Calculated properties

We ran r2SCAN+rVV10 on Cs3RbOI2 in Immm (+1% biaxial strain in the (001) plane) and found that its calculated band-gap energy is 1.19 eV.
When Ta4MoRuC2N4 in Cm is calculated with MACE-MPA-0 (machine-learned potential) (remark: doubtful: it relaxed to a cell whose proportions differ from the given one's by over 8%), the cell volume per atom is 11.2 A^3/atom.
We ran r2SCAN+D3(BJ) on orthorhombic Sr9Cd4Bi9 in Pbam (+2% biaxial strain in the (010) plane) and found that its cell volume per atom is 35.2 A^3/atom.
We ran SevenNet-l3i5 (machine-learned potential) on orthorhombic BaPbZr2O6 in Amm2 and found that its G_VRH is 62.63 GPa, its aggregate Young's modulus Y (VRH) is 160.5 GPa, its Poisson's ratio (Hill) is 0.281, its v_L (polycrystal) is 5.525 km s⁻¹, its aggregate shear-wave velocity V_S is 3.047 km s⁻¹ and its θ_D from the mean sound velocity is 406.9 K.
We ran GGA-PBEsol on cubic Cu7Ge in Fm-3m (remark: doubtful) and found that its density of states within about 0.2 eV of the Fermi energy is 0.286 states/eV per atom.
When orthorhombic Al8N2P4SbAs in Amm2 (-2.25% uniaxial strain along [001]) is calculated with GGA-PBEsol, the cell volume per atom is 18.2 A^3/atom.
When tetragonal La2RhIn4Pb2 in I4/mmm is calculated with HSE, the cell volume per atom is 26.8 A^3/atom.
When triclinic Ta3NbO10 in P1 (-1.5% uniaxial strain along [100]) is calculated with GW (G₀W₀@PBEsol), the calculated minimum direct band gap is 4.574 eV.
We ran SevenNet-0 (machine-learned potential) on tetragonal Ti4FeRh in P4/mmm and found that its lowest optical-branch frequency at the BZ center (negative for an imaginary mode) is 50.32 cm^-1.
When cubic Ta6NiAl in Pm-3 is calculated with HSE, the calculated band-gap energy is 0.00 eV.
We ran r2SCAN+SOC on orthorhombic SrYMg4Pt2 in Amm2 (+1% uniaxial strain along [100]) and found that its density of states within about 0.2 eV of the Fermi energy is 0.530 states/eV per atom.
When tetragonal Ni9InSn2 in P4/mmm is calculated with PBEsol+DMFT, the largest persistent d-electron local moment in the paramagnet is 0.174 μB, the max. instantaneous d moment is 1.001 μB and the quasiparticle mass enhancement is 1.669.
When monoclinic Ge4SiC5 in Cm (+1% uniaxial strain along [010]) is calculated with r²SCAN, the cell volume per atom is 11.9 A^3/atom.
When MgC4O4 in I41/amd is calculated with r²SCAN, the cell volume per atom is 11.3 A^3/atom.
When 4H-germanium carbide is calculated with evGW@r2SCAN, the calculated band-gap energy is 3.09 eV.
When tetragonal Ir2CoAl4 in P4/mmm is calculated with GGA-PBEsol, the lowest optical-branch frequency at the BZ center (negative for an imaginary mode) is 104.1 cm^-1.
We ran GGA-PBEsol on tetragonal ErAlP2O8 in I-4m2 (remark: doubtful: the run may have ended in a false, metastable or unconverged electronic or spin state) and found that its calculated band-gap energy is 0.00 eV.
We ran G0W0+BSE on BaAl2Sn2O8 in P-3 and found that its lowest direct exciton binding energy is 1.074 eV, its E_X (lowest bright state) is 4.005 eV and its RI at 589 nm (incl. excitons) is 1.774.
When AlGaS2 in Cm (on the lattice of AlGaSe2) is calculated with vdW-DF2, the calculated band-gap energy is 1.52 eV.
We ran rVV10 on triclinic C8H9NTe in P-1 and found that its calculated minimum direct band gap is 1.481 eV.
When Ni2Ti3O8 in C2/m is calculated with r²SCAN, the average distance from the Ni site to its 5 nearest neighbors is 2.040 Å.
We ran HISS on MnPd2Al4 in R-3m (spins alternating (0001) planes) and found that its net magnetic moment μ is 0.00 μB per atom.
As measured, unstrained Nb4O5 (P42/nmc) has a volume of 11.83 Å³/atom (diffraction). We ran r²SCAN on tetragonal Nb4O5 in P42/nmc (-1.6% biaxial strain in the (110) plane) and found that its cell volume per atom is 11.6 A^3/atom.
When NbPt3S3Se5 in P3m1 (+2.25% uniaxial strain along [0001]) is calculated with rVV10, the density of states within about 0.4 eV of the Fermi energy is 0.345 states/eV per atom, the strain energy is 0.893 meV/atom and the uniaxial normal stress (compression negative) is 0.602 GPa.